HSE06@PBE predicts that sodium lanthanum oxide (NaLaO2) in R-3m has a theoretical energy band gap of 5.5 eV. PW91 predicts that CsCl-type CsH in Pm-3m has a theoretical energy band gap of 2.6 eV. Measurements on CsH (Fm-3m) find a band gap of 4.4 eV (at zero pressure). GGA-PBE predicts that mullite-type Bi2Al4O9 has a theoretical energy band gap of 2.8 eV. r²SCAN0 gives Ba2ZrTiO6 in Fm-3m a theoretical energy band gap of 5.0 eV. Experimentally, Ba2ZrTiO6 (alloy, Pm-3m) has a band gap of 3.3 eV (diffuse reflectance). HSE06@PBE predicts that MgCdGe2O4 in Pm has a theoretical energy band gap of 2.0 eV. GGA-PBE gives CsInSe in Cmcm (remark: doubtful: the gap is so narrow that the bands may be crossed or inverted) a theoretical energy band gap of 0.0 eV. HSE06@PBE predicts that LiBiSn2O6 in R3 has a theoretical energy band gap of 3.0 eV. GGA-PBEsol gives Mo3Fe3AlGe in Pm (+2.4% (010) biaxial strain) a theoretical energy band gap of 0.0 eV.